How well do first-principles methods describe CH3N3O2S (P-1)?

### Volume
| source | value | notes |
|---|---|---|
| r2SCAN+D3(BJ) | 11.11 Å³/atom | calculated |
| PET-OMAD-S+D3(BJ) (machine-learned potential) | 10.98 Å³/atom | calculated |
| HSE06+D3 | 11.41 Å³/atom | calculated |
| r2SCAN+D3(BJ)-ATM | 11.22 Å³/atom | calculated |
| r2SCAN+D4 | 11.2 Å³/atom | calculated |
| PET-MAD-S 1.6+D3(BJ) (machine-learned potential) | 11.18 Å³/atom | calculated |
| rVV10 | 11.17 Å³/atom | calculated |
| HSE06+D3(BJ) | 11.44 Å³/atom | calculated |
| r2SCAN+rVV10 | 10.94 Å³/atom | calculated |
| expt. | 11.45 Å³/atom | 120 K, diffraction |